Calculated properties

[PBE] tetragonal BaC2: volume = 23.4 Å³/atom
[GFN1-xTB (tight binding)] orthorhombic ordered W0.75Mo0.25Se2 (Pmm2), +0.8% uniaxial strain along [100]: theoretical smallest direct gap = 1.437 eV
[r2SCAN0] hexagonal ordered In0.5Al0.5N (P-6m2): theoretical smallest direct gap = 3.185 eV; vs experiment: In0.5Al0.5N (alloy, wurtzite, P63mc): optical gap 2.56 eV (film, sputtered on sapphire, degenerate n-type 10^20-10^21 cm-3, Burstein-Moss shifted)
[PBE0] CsSbF6 (R-3): theoretical smallest direct gap = 7.908 eV
[MACE-MPA-0+D3(BJ) (machine-learned potential)] Cs2RbI3 (I4/mmm), +3% uniaxial strain along [001], other dimensions held: energy relative to the unstrained cell = 3.461 meV/atom, uniaxial stress, positive in tension = 0.649 GPa
[TPSS] NbAs (I41md), +1.2% uniaxial strain along [001]: volume = 17.8 Å³/atom; vs experiment: unstrained NbAs (I41md): volume 17.39 Å³/atom (diffraction)
[PBEsol] rhombohedral Li2TaNbO6 (R-3), -1.2% biaxial strain in the (0001) plane: lattice constant a = 5.100 Å, lattice constant c = 13.85 Å, density = 6.130 g/cm³, mean distance to the nearest neighbour = 1.961 Å, shortest distance from Nb to its first shell of neighbours = 1.976 Å, longest distance from Nb to its first shell of neighbours = 1.976 Å
[SevenNet-0 (machine-learned potential)] wurtzite InSb (P63mc), started as Cmc21: energy relative to the rocksalt structure = -104.0 meV/atom
[PBE] hcp Al: density of states within about 0.2 eV of the Fermi level = 0.408 states/eV per atom
[MACE-MPA-0 (machine-learned potential)] tetragonal SrMnSi2 (I4/mmm) (remark: without LO-TO splitting): highest zone-center phonon frequency = 319 cm-1
[PET-OMat-S+D3(BJ) (machine-learned potential)] monoclinic HfCl4 (P2/c), +1.5% biaxial strain in the (001) plane: volume = 28.0 Å³/atom; vs experiment: unstrained HfCl4 (P2/c): volume 27.35 Å³/atom (diffraction)
[HSE06@PBE] tetragonal CaLa2S4 (I-42d), +2% biaxial strain in the (001) plane, other dimensions held: theoretical band gap = 3.26 eV; vs experiment: unstrained CaLa2S4 (Th3P4 type, I-43d): band gap 2.7 eV (powder)
[PBEsol] trigonal Cd3Be3S5Se (P3m1), +1% uniaxial strain along [0001]: hole mass (harmonic mean over directions) = 0.552 m_e, energy relative to the unstrained cell = 0.729 meV/atom, uniaxial stress, positive in tension = 1.288 GPa
[r²SCAN] monoclinic Na4Li2Mn3O6 (C2/c): net magnetic moment = 0.00 μB/atom
[optB88-vdW] rhombohedral ordered Ge0.2Si0.8C (R3m): hole mass (harmonic mean over directions) = 0.527 m_e
[PBE0] rock-salt ScN (Fm-3m): theoretical smallest direct gap = 2.719 eV; vs experiment: smallest direct gap 2.1 eV (rock-salt)